Crystal	Symmetry	System	Functional	Remark	Result	experiment
monoclinic C$_{12}$H$_{6}$Se$_{6}$	No. 15	at 4 GPa	r²SCAN+D3(BJ)	doubtful: two programs disagree under rVV10	cell parameter along the b axis 9.388 Å; c 5.776 Å; volume change -18.07 %	C12H6Se6 (C2/c): a = 24.64, b = 11.077, c = 5.64 Å (single crystal, 295.02 K, single-crystal X-ray diffraction, on the paper's own axes)
tetragonal TaV$_{7}$	No. 139	-	SevenNet-l3i5 (machine-learned potential)	-	cell volume per atom 14 Å³/atom	-
Ag5BiO5	C2/m	-	mBEEF	-	density of electronic states g(E) within roughly 0.4 eV on either side of the Fermi level 0.327 states/eV per atom	-
tetragonal FeInRh$_{2}$	No. 123	spins up-up-down	LDA	-	magnetization M 0.4 Bohr magnetons per atom	-
rhombohedral F$_{12}$MnSnTl$_{4}$	No. 166	at 8 GPa	r²SCAN	-	largest on-site spin moment 2.717 Bohr magnetons	-
RbAg3I6	Cmmm	-	HSE	-	calculated band gap E$_{g}$ 0.0 eV	-
tetragonal lithium gallium selenide	No. 115	-	GGA-PBEsol	-	cell volume per atom 23 Å³/atom	LiGaSe2 (Pna21): volume = 22.98 Å³/atom (diffraction)
Ca2ScRuO6	C2/m	-	MACE-MPA-0 (machine-learned potential)	without LO-TO splitting	highest phonon wavenumber at q = 0 (without LO–TO splitting) 725 1/cm	-
monoclinic Ag$_{3}$Ca$_{2}$O$_{6}$Ru	No. 12	-	optPBE-vdW	doubtful: it includes the strain energy of another functional's geometry	heat of formation -1.6 eV per atom	-
cubic Ba$_{2}$O$_{6}$PbU	No. 225	-	GGA-PBEsol	-	heat of formation -2.6 eV per atom	-
rhombohedral Ir$_{2}$MnSn$_{4}$	No. 166	-	r²SCAN	not the ground state; doubtful: it relaxed to a cell whose proportions differ from the given one's by over 8%	B$_{0}$ 101 GPa	-
C6H8N2O2	P21/c	-	rVV10	-	heat of formation -0.2 eV per atom	-
orthorhombic zirconium titanate	No. 47	-	GGA-PBEsol	doubtful	average electron effective mass 1.00 m0	-
orthorhombic MgPd$_{2}$Ta	No. 65	-	PET-MAD-S 1.6 (machine-learned potential)	without LO-TO splitting	highest phonon wavenumber at q = 0 (without LO–TO splitting) 291 1/cm	-
GeSn5N8	F-43m	-	PET-OMAD-S (machine-learned potential)	-	estimated Vickers hardness (empirical correlation) 16.33 GPa; v$_{L}$ (polycrystal) 6.665 km s⁻¹; aggregate shear-wave velocity V$_{S}$ 3.848 km s⁻¹; Debye temperature from elastic constants 546.0 K	-
high quartz (silica)	-	-	evGW0@r²SCAN	-	calculated minimum direct band gap 9.504 eV	SiO2 (P42/mnm): optical gap = 8.75 eV (single crystal, 290 K, optical absorption threshold)
tetragonal HfMg$_{2}$Sc$_{2}$	No. 139	-	PET-MAD-S 1.6 (machine-learned potential)	-	heat of formation 0.0 eV per atom	-
InPbSb	R3m	-	GGA-PBEsol	-	cell volume per atom 30 Å³/atom	-
trigonal BrCsO$_{6}$Pd	No. 149	-	GGA-PBEsol	-	cell volume per atom 16 Å³/atom	-
monoclinic Fe$_{2}$Nb$_{3}$V$_{3}$	No. 12	-	r²SCAN	-	density of electronic states g(E) within roughly 0.2 eV on either side of the Fermi level 0.637 states/eV per atom; ΔE relative to the Fmmm ordered structure (75% unlike pairs) -22.5 meV atom⁻¹	-
triclinic AuCdF$_{5}$	No. 2	-	HSE	doubtful	harmonic mean of the directional hole effective masses 2.050 m0	-
orthorhombic AlPd$_{6}$Sn	No. 38	-	GGA-PBEsol	-	cell volume per atom 15 Å³/atom	-
orthorhombic LaPdSi$_{2}$	No. 63	+0.75% biaxial strain in the (001) plane	r²SCAN	-	longest Si–X distance (X = first-shell neighbor) 2.489 Å; lattice strain Δd/d$_{0}$ of the (001) planes -0.658 %	-
rhombohedral GaPSi	No. 160	-	SCAN	-	average electron effective mass 0.34 m0	-
monoclinic GeHfSiTi	No. 11	+2.4% biaxial strain in the (001) plane	CHGNet 0.3.0 (machine-learned potential)	-	cell volume per atom 17 Å³/atom	-
Pt2Co5Ni3	P3m1	at 10 GPa	SevenNet-0 (machine-learned potential)	-	cell volume per atom 12 Å³/atom	-
tetragonal CuFSeSr	No. 129	+1.5% biaxial strain in the (001) plane	PBEsol+D3(BJ)	-	median energy of optical excitations 5.323 eV; elastic strain energy 2.435 meV atom⁻¹; mean biaxial stress (tension positive) 1.569 GPa	-
C14H16Cu2N8S4	P-1	at 1 GPa	r²SCAN+D3(BJ)	-	longest C–X distance (X = first-shell neighbor) 1.437 Å; volume change -5.718 %	-
tetragonal Au$_{2}$Nb$_{3}$	No. 139	+3% uniaxial strain along [001]	r²SCAN	-	cell volume per atom 18 Å³/atom	unstrained Au2Nb3 (I4/mmm): volume = 17.34 Å³/atom (diffraction)
tetragonal FNbO$_{3}$Tl$_{2}$	No. 107	-0.5% uniaxial strain along [100]	SCAN+rVV10	doubtful	average electron effective mass 0.48 m0	-
In4GaN4As	I-4m2	-	MACE-MPA-0 (machine-learned potential)	-	single-crystal elastic constant C44 12.03 GPa; Poisson's ratio (Hill) 0.402; estimated Vickers hardness (empirical correlation) 3.031 GPa; v$_{L}$ (polycrystal) 4.389 km s⁻¹; aggregate shear-wave velocity V$_{S}$ 1.775 km s⁻¹; Debye temperature from elastic constants 231.8 K	-
orthorhombic Au$_{3}$Cu$_{2}$Ge	No. 65	-	GGA-PBEsol	without LO-TO splitting	highest phonon wavenumber at q = 0 (without LO–TO splitting) 168 1/cm	-